| crystal | space group | case | theory | result | experiment |
|---|---|---|---|---|---|
| Kr | Fm-3m | - | rVV10 | calculated smallest direct gap 6.752 eV | Kr (solid, Fm-3m): band gap = 11.7 eV |
| Mg2ZnSe2Te | I-4m2 | shear strain of +1.12% between the [100] and [001] directions | evGW@r²SCAN | calculated smallest direct gap 3.481 eV | - |
| otavite (CdCO3) | R-3c | - | DFT (PBEsol) | calculated smallest direct gap 3.694 eV | - |
| Na2TiF6 | P-31m | - | hybrid DFT (HSE06) | calculated smallest direct gap 7.144 eV | - |
| K4Pt2Te3Se | Cm | +1.6% biaxial strain in the (100) plane | GLLB-SC | calculated smallest direct gap 1.731 eV | - |
| scheelite LuVO4 | - | +1.6% biaxial strain parallel to (001), zero out-of-plane strain | hybrid DFT (HSE06) | calculated smallest direct gap 4.267 eV; harmonic average of the effective mass of holes over crystal directions 2.458 m₀; strain energy per atom 6.699 meV per atom; ⟨σ∥⟩ (tension positive) 5.850 GPa | unstrained LuVO4 (I41/amd): band gap = 3.79 eV (normal-incidence reflectance maximum) |
| C6H3F3 | C2/c | at 3 GPa | HSE06+D3 | calculated smallest direct gap 5.519 eV | - |
| TiO2 | P63/mmc | at 8 GPa | r²SCANh | calculated smallest direct gap 5.011 eV | TiO2 (anatase, I41/amd) at ambient pressure: smallest direct gap = 3.5 eV |